Computed values

- HfNb₃N₄ (Pm3̄m): MACE-MPA-0 (machine-learned potential) isotropic aggregate V_P 6.540 km/s, aggregate shear-wave velocity V_S 2.734 km/s, Debye temperature Θ_D from the average sound velocity 411.3 K
- stannite silver zinc tin sulfide: SevenNet-0 (machine-learned potential) Debye temperature Θ_D from the average sound velocity 199.5 K
- PbSiGe₂ (P4̄m2), ordered, space group P4̄m2: PBEsol electronic density of states near the Fermi level (within about 0.4 eV) 0.138 states/eV per atom
- Ge₆SiC₅ (Cm): r²SCAN formation energy per atom 0.71 eV atom⁻¹
- W₃ReSe₈ (P6̄m2): PBE+D3(BJ) formation energy per atom -0.44 eV atom⁻¹
- TaWMo2As4 (Pmm2): PBE density 10.66 g/cm^3, average nearest-neighbor distance 2.572 Å, cell parameter a 3.367 Å, b lattice parameter 6.785 Å, cell length c 11.68 Å, mean As-site bond distance (CN = 6) 2.581 Å
- SrPbTiSnO₆ (F4̄3m): LDA calculated E_gap 2.82 eV
- NaLiSc2S4 (P4/mmm): PET-OMAD-S (machine-learned potential) min. optical phonon freq. at Γ (imag. as negative) 81.43 cm⁻¹
- BiSbTe₃, sheet: PBE calculated E_gap 0.76 eV
- BiSbSe₂I₂ (Pmn2₁), under biaxial strain of -0.75% in the (010) plane: PBE+D3 calculated direct band gap 1.396 eV
- CaTiO₃ (calcium titanium oxide) (R3m): rigid-ion Morse (force field) (remark: doubtful; without LO-TO splitting) highest phonon wavenumber at q = 0 (without LO–TO splitting) 752 cm⁻¹
- HfVO₄ (R3̄m): PBEsol cell parameter a 3.465 Å, cell length c 16.64 Å, density 8.447 g/cm^3, average nearest-neighbor distance 2.060 Å
- PdTe2 (P-3m1): PBE (remark: without LO-TO splitting) highest phonon wavenumber at q = 0 (without LO–TO splitting) 177 cm⁻¹
- Ba2ZrTiO6 (Fm-3m), started as R3m: MACE-MPA-0+D3(BJ) (machine-learned potential) energy per atom referenced to the Fm3̄m structure 0.00 meV/atom
- PtIr3Ge2Si2 (Amm2): MACE-MPA-0 (machine-learned potential) incompressibility 185 GPa
- PbSnSTe (R3m), +2.4% biaxial strain in the (11-20) plane, other dimensions held: PBE average nearest-neighbor distance 2.988 Å, min. S–1NN distance 2.907 Å, distance from sulfur to the furthest atom in its first coordination sphere 3.266 Å
- HfZrTi₂Si₄ (Pmmm): PBEsol electronic density of states near the Fermi level (within about 0.2 eV) 0.549 states/eV per atom
- BaCaHf₂O₆ (P4/mmm): PBE m_e* 0.50 m_e
- CuGaO₂ (copper gallium oxide) (P3m1): SevenNet-0 (machine-learned potential) average volume per atom 12.3 Å^3/atom; vs expt.: CuGaO2 (R-3m): volume 11.32 Å³/atom (diffraction)
- In₂Ga₃As₃P₂ (R3m): LDA density 5.198 g/cm^3, average nearest-neighbor distance 2.433 Å, cell parameter a 4.030 Å, cell length c 49.43 Å, mean P-site bond distance (CN = 4) 2.477 Å
- PbSiCSn (P3m1): MACE-MPA-0 (machine-learned potential) formation energy per atom 0.43 eV atom⁻¹
- MnSiO₃ (manganese metasilicate) (R3̄): SevenNet-0 (machine-learned potential) average volume per atom 9.9 Å^3/atom; vs expt.: MnSiO3 (P-1): volume 11.60 Å³/atom (diffraction)
- TaVO₅ (P2₁/m): r²SCAN reciprocal of the direction-averaged inverse hole effective mass 2.424 m_e
- MgGaAlO₄ (Imma), under biaxial strain of -2% in the (001) plane: PBE average volume per atom 10.1 Å^3/atom